Computed values

Compound & Space group & Method & Lattice constant a [Å] & Lattice constant b [Å] & Lattice constant c [Å] & experimental value \\
\hline
Cu₃SbSe₃ & Pnma, orthorhombic & BEEF-vdW & 8.096 & 10.633 & 7.207 & a = 7.981, b = 10.604, c = 6.834 Å (powder, X-ray diffraction, on the paper's own axes) \\